{"compound": "CsCuTeO3", "space_group": "C2/m", "method": "DFT-HSE06", "theoretical band gap [eV]": 3.6}
{"compound": "InTe", "space_group": "P6_3/mmc", "method": "r²SCAN+rVV10", "density [g/cm³]": 6.72, "cohesive energy [eV/atom]": 2.95, "states at Fermi level [per eV per atom]": 0.309, "observed": "InTe (tetragonal, I4/mcm): density = 6.29 g/cm³"}
{"compound": "OsRhAl2", "space_group": "P4/mmm", "method": "DFT-r2SCAN", "density [g/cm³]": 10.81, "energy above competing phases [meV/atom]": 8, "cohesive energy [eV/atom]": 6.01, "states at Fermi level [per eV per atom]": 0.46}
{"compound": "α-FeO(OH)", "method": "DFT-r2SCAN", "volume [Å³/atom]": 9, "observed": "volume = 8.55 Å³/atom (298 K, diffraction)"}